DFT results

Calculations on orthorhombic YBO2Se in Cmc21, orthorhombic with SevenNet-0 (machine-learned potential) yield a volume of 20.0 Å^3/atom.
With r²SCAN, we obtain for rhombohedral PdNiCu2 in R-3m, rhombohedral a volume of 12.2 Å^3/atom.
Calculations on tetragonal Nb5Se4 in I4/m, tetragonal with PET-MAD-S 1.6 (machine-learned potential) yield a volume of 18.9 Å^3/atom.
Calculations on cubic SrPtGe in P213, cubic with r²SCAN+D3(BJ)+SOC yield a volume of 23.8 Å^3/atom.
Calculations on monoclinic Fe2Pt2Ni7 in C2/m, monoclinic with MACE-MPA-0 (machine-learned potential) yield a volume of 12.1 Å^3/atom.
Calculations on rhombohedral InGa4NAs4 in R3m, rhombohedral with r²SCAN+D3(BJ) yield a volume of 20.9 Å^3/atom.
Calculations on monoclinic Ti3V2C5 in C2/m, monoclinic with HSE yield a volume of 9.4 Å^3/atom.
With PET-OMat-S (machine-learned potential), we obtain for monoclinic Sc2TaBC in C2, monoclinic a volume of 15.5 Å^3/atom.
Calculations on tetragonal Sr2PtAuAl12 in I4/mmm, tetragonal with PBEsol+SOC yield a volume of 19.9 Å^3/atom.
Calculations on monoclinic ordered SiSe0.75S0.25 in C2, monoclinic with rVV10 yield a volume of 25.8 Å^3/atom.
Calculations on tetragonal ordered Zn0.5Cd0.5Sn3Te4 in I4/mmm, tetragonal with GGA-PBEsol yield a volume of 29.5 Å^3/atom.
Calculations on HfZr4C4 in I4/m with GGA-PBEsol yield a volume of 14.1 Å^3/atom.
Calculations on hexagonal Y3PtGa3Sn2 in P-62m, hexagonal with MACE-MPA-0 (machine-learned potential) yield a volume of 22.6 Å^3/atom.
With MEAM (force field), we obtain for orthorhombic CoPd2 in Immm, orthorhombic a volume of 13.4 Å^3/atom.
Calculations on hexagonal Hf4GaAsN2 in P-6m2, hexagonal with r²SCAN yield a volume of 15.3 Å^3/atom.
Calculations on tetragonal Ga2SiS in I-42d, tetragonal with r²SCAN+D3(BJ)-ATM yield a volume of 21.3 Å^3/atom.
Calculations on Rb2Te5 in C2/m with PET-MAD-S 1.6 (machine-learned potential) yield a volume of 40.0 Å^3/atom.
With SG4, we obtain for monoclinic Hf2ZrO in C2, monoclinic a volume of 17.0 Å^3/atom.
Calculations on CaBiO2I in I4mm with MACE-MPA-0 (machine-learned potential) yield a volume of 22.2 Å^3/atom.
Calculations on triclinic WCr5 in P-1, triclinic with PET-OMat-S (machine-learned potential) yield a volume of 12.4 Å^3/atom.
With EAM (force field), we obtain for orthorhombic Zr4TiPt in Amm2, orthorhombic (remark: doubtful: it relaxed to a cell whose proportions differ from the given one's by over 8%) a volume of 21.0 Å^3/atom.
Calculations on EuH2 in Pnma with MACE-MPA-0+D3(BJ) (machine-learned potential) yield a volume of 12.9 Å^3/atom. As measured, it has a volume of 14.20 Å³/atom (diffraction).
Calculations on α-TiCl3 in R-3 with DFT-LDA yield a volume of 20.5 Å^3/atom. When it is measured, the volume is 24.04 Å³/atom (diffraction).
With AM05, we obtain for Ba2AgCu in R3m a volume of 36.2 Å^3/atom.
Calculations on tetragonal ordered Hf0.5Zr0.5TiAs in I4mm, tetragonal with GGA-PBEsol yield a volume of 17.0 Å^3/atom.
Calculations on hexagonal CaY2Cu6 in P6/mmm, hexagonal with r²SCAN yield a volume of 18.5 Å^3/atom.
With GGA-PBEsol, we obtain for orthorhombic Ta4CrMn in Amm2, orthorhombic a volume of 15.3 Å^3/atom.
Calculations on La2Co7PtSi2 in C2/m with GGA-PBEsol yield a volume of 14.1 Å^3/atom.
With r²SCAN, we obtain for wurtzite BeSe a volume of 17.3 Å^3/atom.
With r²SCAN+D3(BJ), we obtain for orthorhombic LaTaN2O in Pmc21, orthorhombic a volume of 13.2 Å^3/atom.
With HSE, we obtain for tetragonal ScAlV2O8 in I-4m2, tetragonal a volume of 10.9 Å^3/atom.
With r²SCAN-L, we obtain for tetragonal MgHfSb in P4/nmm, tetragonal a volume of 22.6 Å^3/atom.